First-principles data

Nb3Mo3SnSi (space group R3) / r²SCAN / volume per atom: 16.5 Å³/atom
triclinic F$_{5}$OSn$_{2}$ (space group P-1, No. 2), spin-unpolarized / r2SCAN+rVV10 / volume per atom: 14.0 Å³/atom; vs observed: F5OSn2 (C2/m): volume = 14.19 Å³/atom (293 K, diffraction)
tetragonal Ba$_{3}$GeO$_{5}$ (space group I4/mcm, No. 140) / r2SCAN0 / volume per atom: 17.1 Å³/atom
orthorhombic CuMnO$_{4}$P (space group Cmcm, No. 63) / r2SCAN+U / volume per atom: 10.9 Å³/atom
tetragonal Al$_{4}$Co$_{5}$Fe (space group P4/mmm, No. 123) / r²SCAN / volume per atom: 11.4 Å³/atom
tetragonal GeIn$_{4}$La$_{3}$ (space group I4/mcm, No. 140) / r2SCAN+rVV10 / volume per atom: 28.2 Å³/atom
Fe3Co4Ge (space group P4/mmm) / r²SCAN / volume per atom: 11.6 Å³/atom
triclinic Cs$_{2}$Li$_{2}$O$_{4}$Ti (space group P-1, No. 2) / r2SCAN+rVV10 / volume per atom: 16.6 Å³/atom
tetragonal As$_{3}$BaCu$_{4}$ (space group P4/mmm, No. 123) / r²SCAN / volume per atom: 18.9 Å³/atom
tetragonal AgCd$_{2}$InS$_{4}$ (space group I-42m, No. 121) / r2SCAN+rVV10 / volume per atom: 24.6 Å³/atom
Sc7Cl12 (space group R-3) / r²SCAN / volume per atom: 23.1 Å³/atom
shandite Rh$_{3}$S$_{2}$Tl$_{2}$ / r2SCAN+rVV10 / volume per atom: 18.5 Å³/atom
tetragonal CrGeLiO$_{4}$ (space group P4$_{1}$22, No. 91) / r²SCAN / volume per atom: 9.8 Å³/atom
hexagonal Mg$_{2}$O$_{8}$W$_{3}$ (space group P6$_{3}$mc, No. 186) / r2SCAN+U / volume per atom: 11.1 Å³/atom
tetragonal Ba$_{4}$CaO$_{15}$Ti$_{5}$ (space group P4/mmm, No. 123) / r²SCAN / volume per atom: 12.5 Å³/atom
Ba3Bi2NbO9 (space group C2/m) / r2SCAN+rVV10 / volume per atom: 15.9 Å³/atom
cubic Mn$_{3}$NZn (space group Pm-3m, No. 221) / PBEsol / volume per atom: 10.6 Å³/atom; vs observed: volume = 11.88 Å³/atom (diffraction)
Pm3Nb2N6 (space group I4/mmm) / r²SCAN / volume per atom: 14.4 Å³/atom
cubic B$_{6}$Co$_{21}$Sn$_{2}$ (space group Fm-3m, No. 225) / r²SCAN / volume per atom: 10.0 Å³/atom
rhombohedral BaHf$_{2}$O$_{6}$Pb (space group R3, No. 146) / HSE06 / volume per atom: 14.5 Å³/atom
orthorhombic Au$_{2}$Ga$_{2}$Li (space group Pmmn, No. 59) / r2SCAN+rVV10 / volume per atom: 17.1 Å³/atom
Mg2Nb2VO8 (space group C2/c) / r2SCAN+U / volume per atom: 11.2 Å³/atom
cubic Fe$_{4}$NbZr (space group F-43m, No. 216) / r²SCAN / volume per atom: 14.3 Å³/atom
triclinic Ca$_{4}$O$_{20}$Si$_{4}$Sn$_{3}$Ti (space group P-1, No. 2) / PBE0 / volume per atom: 12.1 Å³/atom